1. scheelite-type SrMoO4 (I41/a), Cu substituting for Mo, 1 in 4: r2SCAN calculated largest energy gap near the Fermi level 2.098 eV, calculated ε(lowest unoccupied) − ε(highest occupied) 0.651 eV
2. O1-nickel(IV) oxide: HSE06+D3(BJ) calculated largest energy gap near the Fermi level 2.576 eV, calculated ε(lowest unoccupied) − ε(highest occupied) 2.576 eV
3. SnSSe (P63mc): LAK calculated largest energy gap near the Fermi level 1.334 eV, calculated ε(lowest unoccupied) − ε(highest occupied) 1.334 eV; vs observed: SnSSe (alloy, P-3m1): band gap = 1.59 eV (nanostructure, diffuse reflectance)
4. cesium hexachloroplutonate(IV) (P-3m1, no. 164): HISS calculated largest energy gap near the Fermi level 3.946 eV, calculated ε(lowest unoccupied) − ε(highest occupied) 3.946 eV, maximum site-projected spin moment 3.934 Bohr magnetons